With r2SCAN meta-GGA, we obtain for Ga3P2As (space group Imm2, no. 44) a volumetric mass density of 4.556 g cm⁻³, a mean NN distance of 2.372 angstrom, a unit-cell edge length a of 3.903 angstrom, a unit-cell parameter b of 11.71 angstrom, a c of 5.519 angstrom and a ⟨d⟩ from the Ga site to its 4 NNs of 2.391 angstrom.
With DFT (PBE), we obtain for SnO2 (space group P42/nmc, no. 137) a volumetric mass density of 7.007 g cm⁻³, a mean NN distance of 2.050 angstrom, a unit-cell edge length a of 3.598 angstrom, a c of 5.519 angstrom and a ⟨d⟩ from the Sn site to its 4 NNs of 2.050 angstrom. Experiment gives SnO2 (tetragonal, P42/mnm) a density of 7 g/cm³.
With DFT (PBEsol), we obtain for rock-salt YSb (space group Fm-3m) a volumetric mass density of 6.110 g cm⁻³, a mean NN distance of 3.059 angstrom, a unit-cell edge length a of 6.118 angstrom and a ⟨d⟩ from the Sb site to its 6 NNs of 3.059 angstrom. Measurements on it find a density of 5.97 g/cm³ (298 K) and a = 6.163 Å (rock salt, powder XRD refinement).
With DFT (PBE), we obtain for Fe2Au3Ni3 (space group P-4m2, no. 115) a volumetric mass density of 13.03 g cm⁻³, a mean NN distance of 2.643 angstrom, a unit-cell edge length a of 3.795 angstrom, a c of 7.777 angstrom and a ⟨d⟩ from the Au site to its 12 NNs of 2.725 angstrom.
Calculations on HfMoTi2O8 (space group P2, no. 3) with DFT (PBE) yield a volumetric mass density of 5.460 g cm⁻³, a mean NN distance of 1.967 angstrom, a unit-cell edge length a of 5.497 angstrom, a unit-cell parameter b of 5.503 angstrom, a c of 5.700 angstrom and an angle between the a and c axes of the conventional cell of 118.5 degrees.
Calculations on Cs2AgInBr6 (space group P4/mmm, no. 123) with DFT (PBEsol) yield a volumetric mass density of 4.881 g cm⁻³, a mean NN distance of 2.899 angstrom, a unit-cell edge length a of 5.459 angstrom, a c of 11.05 angstrom and a ⟨d⟩ from the In site to its 6 NNs of 2.701 angstrom.
Calculations on GeZn2O3 (space group P3m1) with DFT (PBEsol) yield a volumetric mass density of 5.318 g cm⁻³, a mean NN distance of 1.990 angstrom, a unit-cell edge length a of 3.248 angstrom, a c of 17.19 angstrom and a ⟨d⟩ from the Ge site to its 4 NNs of 2.217 angstrom.
Calculations on B1 LiCl with r2SCAN meta-GGA yield a volumetric mass density of 2.134 g cm⁻³, a mean NN distance of 2.546 angstrom, a unit-cell edge length a of 5.091 angstrom and a ⟨d⟩ from the Cl site to its 6 NNs of 2.546 angstrom. As measured, it has a density of 2040 kg/m³, or 2.04 g/cm³ and a = 5.14 Å (NaCl structure, 298 K).